First-principles data

GW (G0W0@PBE) run on CsI (Fm-3m), +3% biaxial strain in the (001) plane, other dimensions held finished: theoretical E_g^dir = 5.868 eV [experiment: unstrained CsI (CsCl type, Pm-3m): band gap 6.1 eV (mostly low-temperature values)]
PBE0 run on rutile-type SiO2 finished: theoretical E_g^dir = 8.064 eV [experiment: optical gap 8.75 eV (single crystal, 290 K, optical absorption threshold)]
HSE06 run on LiLaTiO4 (P4/nmm), -2.25% biaxial strain in the (001) plane, other dimensions held finished: theoretical E_g^dir = 4.199 eV
HSE06@PBE run on In2GaAl3P6 (P-4m2, no. 115), -3% biaxial strain in the (110) plane, other dimensions held finished: theoretical E_g^dir = 2.156 eV
PBE0@PBE run on La2WO6 (P212121, no. 19), +1% uniaxial strain along [010] finished: theoretical E_g^dir = 5.901 eV
HSE06@PBE run on InTe (P63/mmc), +0.8% uniaxial strain along [11-20] finished: theoretical E_g^dir = 0.778 eV [experiment: InTe (P63/mmc): band gap 2.1 eV (film, 1 layer, scanning tunnelling spectroscopy)]
rev-vdW-DF2 run on BAs (Fmm2, no. 42) (remark: doubtful: the gap is so narrow that the bands may be crossed or inverted) finished: theoretical E_g^dir = 0.667 eV [experiment: BAs (F-43m): smallest direct gap 4.12 eV (298 K, ellipsometry)]
r²SCAN run on AlH3 (R-3c), +1% uniaxial strain along [0001] finished: theoretical E_g^dir = 3.073 eV [experiment: unstrained AlH3 (R-3c): optical gap 3.72 eV (powder, UV-vis diffuse reflectance absorption edge)]